layered perovskite Sr₂TiO₄ by G0W0 with the Bethe-Salpeter equation (from r²SCAN) (remark: estimated for the indirect exciton, with the direct one at 3.84 eV) => theoretical optical gap by G0W0 and the Bethe-Salpeter equation 3.55 eV; vs measured: band gap 3.52 eV (powder, 295 K, diffuse reflectance)
vacancy-ordered double perovskite Rb₂HfBr₆ [Fm3̄m] by G0W0 with the Bethe-Salpeter equation (from r²SCAN) => theoretical optical gap by G0W0 and the Bethe-Salpeter equation 4.38 eV, energy of the lowest direct exciton by G0W0 and the Bethe-Salpeter equation 4.38 eV, theoretical binding energy of the exciton that the optical gap counts 1.32 eV
Ba1 C1 O3 [P4₁2₁2] by G0W0 with the Bethe-Salpeter equation (from r²SCAN) => theoretical optical gap by G0W0 and the Bethe-Salpeter equation 5.84 eV, energy of the lowest direct exciton by G0W0 and the Bethe-Salpeter equation 5.86 eV, theoretical binding energy of the exciton that the optical gap counts 2.19 eV
senarmontite (Sb₂O₃) by G0W0 with the Bethe-Salpeter equation (from r²SCAN) (remark: estimated for the indirect exciton, with the direct one at 4.72 eV) => theoretical optical gap by G0W0 and the Bethe-Salpeter equation 4.48 eV; vs measured: band gap 4.2 eV (senarmontite)
Li2C2O4 [C2/m] by G0W0 with the Bethe-Salpeter equation (from r²SCAN) (remark: estimated for the indirect exciton, with the direct one at 4.00 eV) => theoretical optical gap by G0W0 and the Bethe-Salpeter equation 3.72 eV
Ba1 Se1 [Cmcm] by G0W0 with the Wannier-Mott model (from r²SCAN) (remark: with the Wannier-Mott model standing in for that equation) => theoretical optical gap by G0W0 and the Bethe-Salpeter equation 3.07 eV; vs measured: Ba1 Se1 (NaCl type, Fm-3m): band gap 3.42 eV (single crystal, 2 K, indirect, X conduction band to Γ valence band)
BIBO (BiB₃O₆) by G0W0 with the Bethe-Salpeter equation (from r²SCAN) (remark: estimated for the indirect exciton, with the direct one at 5.92 eV) => theoretical optical gap by G0W0 and the Bethe-Salpeter equation 5.30 eV; vs measured: band gap 4.55 eV (single crystal)
B1 Li1 O2 [P4₁2₁2] by G0W0 with the Bethe-Salpeter equation (from r²SCAN) => theoretical optical gap by G0W0 and the Bethe-Salpeter equation 10.11 eV, energy of the lowest direct exciton by G0W0 and the Bethe-Salpeter equation 10.11 eV, theoretical binding energy of the exciton that the optical gap counts 1.08 eV; vs measured: B1 Li1 O2 (P21/c): optical gap 7.56 eV (vacuum-UV transmission cutoff)
Cs4SnCl6 [R-3c] by G0W0 with the Bethe-Salpeter equation (from r²SCAN) => theoretical optical gap by G0W0 and the Bethe-Salpeter equation 4.78 eV, energy of the lowest direct exciton by G0W0 and the Bethe-Salpeter equation 4.81 eV, theoretical binding energy of the exciton that the optical gap counts 1.16 eV
B1 Li1 O4 Si1 [I4̄] by G0W0 with the Bethe-Salpeter equation (from r²SCAN) (remark: estimated for the indirect exciton, with the direct one at 9.60 eV) => theoretical optical gap by G0W0 and the Bethe-Salpeter equation 9.05 eV
O6 S1 Sc2 [I4̄2m] by G0W0 with the Bethe-Salpeter equation (from r²SCAN) (remark: estimated for the indirect exciton, with the direct one at 6.53 eV) => theoretical optical gap by G0W0 and the Bethe-Salpeter equation 6.10 eV